Computed values

Compound & Symmetry & Method & Cell volume per atom [Å³/atom] & experimental value \\
\hline
Mn3O4 & I41/a & r2SCAN+U & 11 & Mn3O4 (I41/amd): volume = 11.21 Å³/atom (diffraction) \\